Calculated properties

He_{i}^{×} in orthorhombic ZrO2 (Pnma) (24-site supercell, μ_O at the O-rich limit) was studied in DFT (PBEsol), where its formation energy equals 0.01 eV.
Within PET-OMAD-S (machine-learned potential), tetragonal PbSn4Se5 (I4/mmm) (remark: without LO-TO splitting) is found to have a highest zone-center phonon of 134 cm-1.
orthorhombic NaAlO2 (010) (Pna2_1) (7.1 Å thick film) was studied in SCAN, where its calculated smallest direct gap equals 3.505 eV.
Within SevenNet-0 (machine-learned potential), anatase HfO2 (001) (I4_1/amd) (10.6 Å thick film) is found to have a surface energy of 1.26 J/m2.
Within PBE0@PBE, In3Se2S (Cm) is found to have a calculated band gap of 1.65 eV.
Within PW91, tetragonal Hf3ZrO8 (P-42m) is found to have a calculated band gap of 4.43 eV.
Within r2SCAN meta-GGA, chalcopyrite CuInSe2 (110) (4.1 Å thick film) is found to have a mean distance to the nearest neighbour of 2.438 Å, a distance between the film's outermost nuclei of 2.711 Å and a shortest distance between two atoms of 2.328 Å.
Within HSE06@PBE, monoclinic Te2As2S (010) (C2/m) (7.7 Å thick film) is found to have a calculated smallest direct gap of 1.349 eV.
orthorhombic HfTaNbC3 (010) (Imm2) (4.5 Å thick film) was studied in DFT (PBEsol), where its work function equals 3.30 eV.
A 2D slab of monoclinic As2Te3 (C2/m) (1-layer slab) was studied in r²SCAN+D3(BJ)-ATM, where its electron affinity equals 4.03 eV.
monoclinic In4Al2P3As3 (Cm) was studied in DFT (PBE), where its formation energy equals -0.31 eV/atom.
Within DFT (PBE), tetragonal PdNiSi2 (110) (P4mm) (6.8 Å thick film) is found to have a density of states within about 0.2 eV of the Fermi level of 0.329 states/eV per atom.
Sb_{Se} (next to 2 Ta and 1 Zr) in a sheet of HfZrTaSe6 (substitution level 1/18) was studied in PW91 (remark: doubtful: it includes the strain energy of another functional's geometry), where its substitution energy equals 1.90 eV.
monoclinic YNbO4 (P2_1) was studied in r²SCAN+rVV10, where its volume equals 11.8 Å³/atom. Experimentally, YNbO4 (C2/c) has a volume of 12.22 Å³/atom (diffraction).
Within DFT (PBEsol), SrAlSnH (P3m1) is found to have a volume of 21.5 Å³/atom.
The (001) surface plane of karrooite (MgTi2O5) (15.2 Å thick film) was studied in DFT-LDA, where its calculated band gap equals 2.03 eV. When bulk MgTi2O5 (pseudobrookite, Cmcm) is measured, the band gap is 3.4 eV.
Within r2SCAN meta-GGA, Sn_{Al} (next to 1 Bi and 3 Sb) in orthorhombic Al3GaSb3Bi (Pmm2) (substitution level 1/12) (remark: doubtful) is found to have a substitution energy of 0.98 eV.
Within LAK, orthorhombic HfTaMoNb2C5 (Imm2) is found to have a density of states within about 0.4 eV of the Fermi level of 0.351 states/eV per atom.
A 2D slab of monoclinic In2Sb2S3Te3 (Cm) (1-layer slab) was studied in PBE0@PBE, where its calculated smallest direct gap equals 1.306 eV.
tetragonal HfZrTi2O8 (I-4m2) was studied in r2SCAN meta-GGA, where its calculated band gap equals 3.89 eV.
Within DFT-LDA, V_{Al}^{×} (next to 6 Al, 3 Ni and 3 Pd) in trigonal PdNiAl3 (P3m1) (30 atoms/cell) is found to have a mean outward shift of the defect site's first shell of neighbours of -0.032 Å and a largest shift of a host atom of 0.131 Å.
Within DFT (PBEsol), rhombohedral Ta2MoN3 (R32) is found to have a volume of 10.4 Å³/atom.
orthorhombic FeCo (010) (Cmmm) (4.0 Å thick film) was studied in EAM (force field), where its surface energy equals 1.80 J/m2.
Within DFT (PBEsol), P_{As} in tetragonal Cu2As (P4/nmm) (12.5% P substitution) is found to have a density of states within about 0.4 eV of the Fermi level of 0.302 states/eV per atom.